[DFT-r2SCAN] monoclinic NpRu6Al5 in C2/m: maximum on-site magnetic moment = 2.09 μ_B, μ_0M_s = 0.10 T, magnitude of the spin polarisation P at the Fermi energy = 18 %, FM stabilisation energy against the most favourable competing order = 5 meV per magnetic atom
[DFT-r2SCAN] cubic Rh2TaGa in Fm-3m (remark: the magnetic order is undecided): maximum on-site magnetic moment = 0.24 μ_B, μ_0M_s = 0.12 T, magnitude of the spin polarisation P at the Fermi energy = 10 %, FM stabilisation energy against the most favourable competing order = 2 meV per magnetic atom
[DFT-r2SCAN] orthorhombic NdCo2AsN in Cmcm (remark: 4f moments left out): maximum on-site magnetic moment = 1.23 μ_B, μ_0M_s = 0.00 T, magnitude of the spin polarisation P at the Fermi energy = 0.00 %, FM stabilisation energy against the most favourable competing order = -12 meV per magnetic atom
[r2SCAN+U] monoclinic vanadium oxydifluoride in Cc (remark: the magnetic order is undecided): maximum on-site magnetic moment = 0.78 μ_B, μ_0M_s = 0.24 T, FM stabilisation energy against the most favourable competing order = 0.0 meV per magnetic atom
[r2SCAN+U] monoclinic AgNiCo3O8 in C2/m: maximum on-site magnetic moment = 1.09 μ_B, μ_0M_s = 0.00 T, FM stabilisation energy against the most favourable competing order = -18 meV per magnetic atom
[r2SCAN+U] orthorhombic SrCu3O4 in Cmmm: maximum on-site magnetic moment = 0.63 μ_B, μ_0M_s = 0.00 T
[DFT-r2SCAN] hexagonal GdTa7O19 in P-6c2 (remark: the magnetic order is undecided): maximum on-site magnetic moment = 6.90 μ_B, μ_0M_s = 0.24 T, FM stabilisation energy against the most favourable competing order = 0.0 meV per magnetic atom
[DFT-r2SCAN] spinel manganese thiochromite: maximum on-site magnetic moment = 4.14 μ_B, μ_0M_s = 0.54 T, FM stabilisation energy against the most favourable competing order = -5 meV per magnetic atom; vs measured: ordered moment = 4.7 μB (powder, for Mn, 4.2 K, neutron diffraction), saturation moment per atom = 0.171 μB (spinel, 1.5 K, extrapolated to zero field, magnetization)
[r2SCAN+U] triclinic LaBi4Fe5O15 in P1: maximum on-site magnetic moment = 3.92 μ_B, μ_0M_s = 0.00 T, FM stabilisation energy against the most favourable competing order = -220 meV per magnetic atom
[DFT-r2SCAN] orthorhombic chromium monoboride: maximum on-site magnetic moment = 0.60 μ_B, μ_0M_s = 0.00 T, magnitude of the spin polarisation P at the Fermi energy = 0.00 %, FM stabilisation energy against the most favourable competing order = -8 meV per magnetic atom
[r2SCAN+U] GeVO(PO4) in P-1: maximum on-site magnetic moment = 1.54 μ_B, μ_0M_s = 0.00 T, FM stabilisation energy against the most favourable competing order = -1 meV per magnetic atom
[DFT-r2SCAN] La3Fe in Pnma: maximum on-site magnetic moment = 1.90 μ_B, μ_0M_s = 0.00 T, magnitude of the spin polarisation P at the Fermi energy = 0.00 %, FM stabilisation energy against the most favourable competing order = -41 meV per magnetic atom
[DFT-r2SCAN] hexagonal Sr5V3O13 in P6_3/m: maximum on-site magnetic moment = 0.89 μ_B, μ_0M_s = 0.00 T, FM stabilisation energy against the most favourable competing order = -5 meV per magnetic atom
[r2SCANh] monoclinic Li2NiO2F in C2/m: maximum on-site magnetic moment = 0.88 μ_B, μ_0M_s = 0.00 T, FM stabilisation energy against the most favourable competing order = -2 meV per magnetic atom
[r2SCAN+U] LaCrO3 in Pnma: maximum on-site magnetic moment = 2.37 μ_B, μ_0M_s = 0.00 T, FM stabilisation energy against the most favourable competing order = -63 meV per magnetic atom; vs measured: ordered moment = 2.49 μB (powder, for Cr, neutron diffraction)
[r2SCAN+U] Pr2CuFeO6 in P21/c (remark: 4f moments left out): maximum on-site magnetic moment = 3.77 μ_B, μ_0M_s = 0.30 T, FM stabilisation energy against the most favourable competing order = 120 meV per magnetic atom
[DFT-r2SCAN] InV2Cl6 in P-31m (remark: the magnetic order is undecided): maximum on-site magnetic moment = 2.17 μ_B, μ_0M_s = 0.25 T, FM stabilisation energy against the most favourable competing order = 1 meV per magnetic atom
[r2SCAN+U] tetragonal nickel metavanadate in P4_2/mnm: maximum on-site magnetic moment = 1.64 μ_B, μ_0M_s = 0.00 T, FM stabilisation energy against the most favourable competing order = -3 meV per magnetic atom
[DFT-r2SCAN] Cr3MnAl2 in P4mm: maximum on-site magnetic moment = 3.32 μ_B, μ_0M_s = 0.09 T, magnitude of the spin polarisation P at the Fermi energy = 7 %
[DFT-r2SCAN] monoclinic CrTiVTe4 in Cm: maximum on-site magnetic moment = 3.41 μ_B, μ_0M_s = 0.46 T, magnitude of the spin polarisation P at the Fermi energy = 99 %, FM stabilisation energy against the most favourable competing order = 12 meV per magnetic atom
[DFT-r2SCAN] tetragonal VFe4Co in P4/mmm: maximum on-site magnetic moment = 2.96 μ_B, μ_0M_s = 1.71 T, magnitude of the spin polarisation P at the Fermi energy = 22 %
[DFT-r2SCAN] cubic Ca6MnO8 in Fm-3m: maximum on-site magnetic moment = 2.63 μ_B, μ_0M_s = 0.00 T, FM stabilisation energy against the most favourable competing order = -1 meV per magnetic atom
[r2SCAN+U] La2CoO4 in P42/ncm: maximum on-site magnetic moment = 2.47 μ_B, μ_0M_s = 0.00 T, FM stabilisation energy against the most favourable competing order = -84 meV per magnetic atom; vs measured: La2CoO4 (Cmce): ordered moment = 2.9 μB (for Co)
[DFT-r2SCAN] cubic GaMo4Se4S4 in F-43m (remark: the magnetic order is undecided): maximum on-site magnetic moment = 0.18 μ_B, μ_0M_s = 0.05 T, FM stabilisation energy against the most favourable competing order = 0.0 meV per magnetic atom